Calculated properties

According to DFT-r2SCAN, Ru3PdAl4 (space group Pmmm) has a N(E) within ~0.4 eV of E_F of 0.468 states/eV per atom.

According to DFT-PBEsol, SrCaGaSi (space group Amm2) (remark: doubtful: it relaxed to a cell whose proportions differ from the given one's by over 8%) has a N(E) within ~0.4 eV of E_F of 0.433 states/eV per atom.

According to r2SCAN+SOC, a copper atom occupying a gallium lattice site in MAX-phase Ti2GaC (doped with 12.5% copper) has a N(E) within ~0.4 eV of E_F of 0.447 states/eV per atom.

According to DFT (LDA), a neutral vacant yttrium site (next to 1 Ge, 2 P and 3 Te) in Y8GeP3Te4 (space group R-3m, rhombohedral) (periodic cell with 32 atoms) has a N(E) within ~0.4 eV of E_F of 0.285 states/eV per atom.

At the r2SCAN+rVV10 level, Co substituting for Fe in FeNi5P (space group P4/mmm) (1 in 4) shows a N(E) within ~0.4 eV of E_F of 0.520 states/eV per atom, an electron spin polarization in an energy window around E_F of -31.37 %, a total spin moment per cell of 18.29 Bohr magnetons and a largest single-site spin moment (m_max) of 3.410 Bohr magnetons.

According to DFT-PBEsol, an antimony atom occupying a tellurium lattice site (site 2 of 2) in KZrTe2 (space group R3m, rhombohedral) (site fraction 1/14) has a N(E) within ~0.4 eV of E_F of 0.480 states/eV per atom.

According to r2SCAN-L, a neutral vacant niobium site in Hf3NbCN2 (space group Imm2, orthorhombic) (periodic cell with 35 atoms) has a N(E) within ~0.4 eV of E_F of 0.469 states/eV per atom.

At the DFT-PBEsol level, a neutral vacant scandium site (next to 2 C, 2 N and 2 O) in Sc4CNO2 (space group I4/mmm, tetragonal) (periodic cell with 40 atoms) shows a N(E) within ~0.4 eV of E_F of 0.176 states/eV per atom.

According to DFT-PBEsol, a neutral Ge vacancy (site 10 of 10) in Ge10Si5C (space group P1) (32-atom cell) (remark: doubtful: it relaxed to a cell whose proportions differ from the given one's by over 8%) has a N(E) within ~0.4 eV of E_F of 0.149 states/eV per atom.

At the DFT-r2SCAN level, a scandium atom occupying a germanium lattice site (7-fold site) in Pt3Ge2 (space group Cmcm, orthorhombic) (site fraction 1/12) shows a N(E) within ~0.4 eV of E_F of 0.372 states/eV per atom.

At the DFT (LDA) level, cubic Laves phase YbCo2 shows a N(E) within ~0.4 eV of E_F of 2.753 states/eV per atom, an electron spin polarization in an energy window around E_F of -50.67 % and a largest single-site spin moment (m_max) of 1.150 Bohr magnetons.

According to DFT-HSE06, a neutral phosphorus interstitial in Y2Ir5P2 (space group P4/mmm, tetragonal) (periodic cell with 36 atoms) has a N(E) within ~0.4 eV of E_F of 0.190 states/eV per atom.

According to OFR2, a neutral gold-on-copper antisite in RhAuCu4 (space group F-43m, cubic) (periodic cell with 24 atoms) has a N(E) within ~0.4 eV of E_F of 0.466 states/eV per atom.

At the DFT-r2SCAN level, a neutral rhodium-on-zinc antisite in RhPt2Zn4 (space group I4/mmm, tetragonal) (periodic cell with 28 atoms) shows a N(E) within ~0.4 eV of E_F of 0.348 states/eV per atom.

At the DFT-HSE06 level, Ti2VCN2 (space group I4mm, tetragonal) shows a N(E) within ~0.4 eV of E_F of 0.358 states/eV per atom.

According to DFT-r2SCAN, a phosphorus atom occupying a nitrogen lattice site (next to 3 Sc and 3 Ti) in Sc2Ti2N3 (space group P-1, triclinic) (site fraction 1/15) has a N(E) within ~0.4 eV of E_F of 0.396 states/eV per atom.

At the DFT-HSE06 level, a neutral vacant copper site in Hf2Cu2Ga (space group P4/mbm, tetragonal) (periodic cell with 30 atoms) shows a N(E) within ~0.4 eV of E_F of 0.469 states/eV per atom.

At the DFT-PBEsol level, a neutral V vacancy in ZrVMn4 (space group F-43m) (24-atom cell) shows a N(E) within ~0.4 eV of E_F of 1.450 states/eV per atom, an electron spin polarization in an energy window around E_F of 7.89 %, a total spin moment per cell of 5.058 Bohr magnetons and a largest single-site spin moment (m_max) of 0.403 Bohr magnetons.

According to DFT-PBEsol, a neutral vacant magnesium site in Mg2PtPd (space group Cmmm, orthorhombic) (periodic cell with 32 atoms) has a N(E) within ~0.4 eV of E_F of 0.236 states/eV per atom.

According to DFT-PBEsol, V4CrFe3 (space group P4/mmm, tetragonal) has a N(E) within ~0.4 eV of E_F of 1.133 states/eV per atom, an electron spin polarization in an energy window around E_F of 30.16 % and a largest single-site spin moment (m_max) of 0.912 Bohr magnetons.

At the HSEsol level, ordered W0.5Mo4.5Ge3 (space group C2, monoclinic) shows a N(E) within ~0.4 eV of E_F of 0.476 states/eV per atom.

According to MVS, a neutral Ni vacancy in NiAg2Al3 (space group P-6m2) (24-atom cell) has a N(E) within ~0.4 eV of E_F of 0.267 states/eV per atom.

According to DFT-HSE06, NiAgCu2 (space group P4/mmm) has a N(E) within ~0.4 eV of E_F of 0.296 states/eV per atom.

According to optPBE-vdW, a gold atom occupying a platinum lattice site (site 2 of 4) in TiPt4Ni3Si8 (space group Pm, monoclinic) (site fraction 1/8) has a N(E) within ~0.4 eV of E_F of 0.430 states/eV per atom.

At the DFT-PBEsol level, MoPtNi2 (space group I4/mmm, tetragonal) shows a N(E) within ~0.4 eV of E_F of 0.852 states/eV per atom.

At the r2SCAN+rVV10 level, a cobalt atom occupying a ruthenium lattice site in Mg3Ru2Ga3 (space group P-62m, hexagonal) (site fraction 1/6) shows a N(E) within ~0.4 eV of E_F of 0.475 states/eV per atom.

At the DFT (LDA) level, a neutral Ti-on-Al antisite (next to 3 Al, 2 Mo and 7 Ti) in Ti4MoAl3 (space group Cm) (32-atom cell) shows a N(E) within ~0.4 eV of E_F of 0.928 states/eV per atom.

At the MS-B86bl level, Ti2ZnSb3 (space group P-4m2, tetragonal) shows a N(E) within ~0.4 eV of E_F of 0.643 states/eV per atom.

According to DFT-HSE06, a neutral zinc-on-tin antisite in Mg3Zn2Sn (space group P4/mmm, tetragonal) (periodic cell with 54 atoms) has a N(E) within ~0.4 eV of E_F of 0.308 states/eV per atom.

At the DFT-PBEsol level, a lead atom occupying an aluminum lattice site in Ni4Al (space group C2/m, monoclinic) (site fraction 1/6) shows a N(E) within ~0.4 eV of E_F of 1.326 states/eV per atom.

According to r2SCAN+rVV10, a neutral Pt vacancy (site 1 of 2) in MoVPt2Se8 (space group P2) (24-atom cell) (remark: doubtful: the average over energy may be far from the value at the Fermi level itself, and can even change the other way) has a N(E) within ~0.4 eV of E_F of 0.284 states/eV per atom.

According to HISS, MnWO4 (manganese tungstate) (space group P-1, triclinic) has a N(E) within ~0.4 eV of E_F of 0.001 states/eV per atom and a largest single-site spin moment (m_max) of 4.415 Bohr magnetons. Experimentally, MnWO4 (P2/c) has an ordered moment of 4.6 μB (for Mn, at a low temperature, by neutron powder diffraction, on a polycrystal).